First-principles data

r2SCAN meta-GGA run on CaSO₃ (P2₁/c, No. 14) finished: bulk modulus B = 61 GPa
the study of doping limits (r2SCAN, against HSE06's band edges) run on ZnCd₂Se₂S (Cmc2₁, No. 36) finished: n-type doping limit (E_CBM − E_F) = -0.64 eV, p-type pinning level E_pin − E_VBM = -0.29 eV
r2SCAN meta-GGA run on AuPaN2 (R-3m) finished: theoretical bandgap = 1.9 eV
r2SCAN meta-GGA run on Pd8Au7In3 (Cmmm), (331) surface finished: non-dissociative H₂ adsorption energy with the r2SCAN functional = -0.28 eV
r2SCAN meta-GGA run on Ca3B2N4 (Pm-3m) finished: high-frequency dielectric constant ε_∞ (r2SCAN) = 4.05
BEEF-vdW run on Ba3Ta6Si4O26 (P-62m) finished: volume per atom = 14 Å³ per atom [observed: volume = 13.98 Å³/atom (diffraction)]
r2SCAN+rVV10 run on In₃₁GdAs₃₂ (P-43m, No. 215) finished: ΔE_f = -0.4 eV/atom
r2SCAN meta-GGA run on Al₂MgLa₂O₇ (P-42₁m, No. 113) finished: modulus of rigidity = 51 GPa, elastic modulus = 134 GPa
r2SCAN meta-GGA run on BaPbHf2O6 (R3), (01-12) surface finished: surface energy σ = 1.1 J/m^2
r2SCAN meta-GGA run on AlPtLu (Pnma, No. 62) finished: magnetization M = 0.0 Bohr magnetons per atom
r2SCAN+U run on MoO₃ (R-3, No. 148) finished: bulk modulus B = 35 GPa
r2SCAN+D4 run on alpha-V2O5 (Pmmn) finished: volume per atom = 12 Å³ per atom [observed: volume = 12.91 Å³/atom (diffraction)]
r2SCAN meta-GGA run on Ru₂Tm₂La₃ (C2/c, No. 15) finished: crystallographic density D_x = 8.26 g/cc, decomposition energy ΔE_d (compound minus competing phases) = 23 meV/atom, Fermi-level density of states = 0.89 per eV per atom
r2SCAN meta-GGA run on Ir₁₆Sr₅O₃₂ (Cm, No. 8) finished: crystallographic density D_x = 8.74 g/cc, decomposition energy ΔE_d (compound minus competing phases) = 195 meV/atom, cohesive energy = 5.17 eV/atom, Fermi-level density of states = 0.25 per eV per atom
r2SCAN+rVV10 run on Ag3SbS4 (C2), (100) surface finished: surface energy σ = 0.4 J/m^2
r2SCAN+rVV10 run on Cr9Te16 (P-3m1) finished: volume per atom = 26 Å³ per atom
r2SCAN meta-GGA run on CuNiSb₂ (Pnnm, No. 58) finished: ΔE_f = -0.1 eV/atom
r2SCAN meta-GGA run on Ni₂Sr₃O₆ (R-3c, No. 167) (remark: the magnetic order is undecided) finished: maximum magnetic moment on an individual atom = 1.63 Bohr magnetons, saturation magnetic polarisation J_s = 0.17 T, magnetic energy difference ΔE = E_other − E_FM (lowest-energy other order) = -1 meV per magnetic atom
r2SCAN meta-GGA run on (10-11)-oriented hexagonal close-packed Ti surface finished: electron work function = 4.0 eV [observed: Ti (P63/mmc): work function = 4.33 eV (approximate)]
r2SCAN meta-GGA run on (021)-oriented TcMo₃V₄ surface (Pmmm, No. 47) finished: surface energy σ = 2.9 J/m^2
HSE06 hybrid DFT run on w-BN (P6₃mc, No. 186) finished: theoretical direct band gap = 9.95 eV [observed: BN (hexagonal (layered), P63/mmc): smallest direct gap = 6.42 eV (film, 300 K, photocurrent excitation spectroscopy)]
r2SCAN meta-GGA run on (110)-oriented Sn₆NiLu₂ surface (Cmmm, No. 65), spin polarization neglected finished: surface energy σ = 0.9 J/m^2
r2SCAN+rVV10 run on Sr2NdN2Cl (P-3m1), (01-12) surface (remark: 4f levels left out) finished: ionization potential (semilocal DFT) = 3.00 eV, electron affinity (semilocal DFT) = 1.68 eV
r2SCAN+rVV10 run on (106)-oriented AlMgTe₂I surface (I-42d, No. 122) (remark: may be polar) finished: surface energy σ = 0.5 J/m^2
an optimally tuned hybrid with spin-orbit coupling run on PdBaO₃ (P6₃/mmc, No. 194) finished: theoretical bandgap = 1.5 eV
r2SCAN+rVV10 run on V₂Ti₄O₁₃ (C2/m, No. 12) finished: magnetization M = 0.0 Bohr magnetons per atom
HSE06 hybrid DFT run on SrCa(CO3)2 (Pmc21) finished: theoretical direct band gap = 6.85 eV
r2SCAN+rVV10 run on (111)-oriented HfGe₇Se₁₆ surface (P-4, No. 81) finished: surface energy σ = 0.5 J/m^2
HSE06 hybrid DFT run on Mo3Sb2O12 (Pbcn) finished: theoretical bandgap = 4.1 eV
r2SCAN+rVV10 run on Ga3GeTe2 (R3m) finished: modulus of rigidity = 16 GPa, elastic modulus = 42 GPa
r2SCAN meta-GGA run on Ba₂LiB₅O₁₀ (P2₁/m, No. 11) finished: ΔE_f = -2.8 eV/atom
HSE06 hybrid DFT run on Ti₃CrO₈ (Cmmm, No. 65) finished: theoretical direct band gap = 1.87 eV, crystallographic density D_x = 4.46 g/cc, decomposition energy ΔE_d (compound minus competing phases) = 68 meV/atom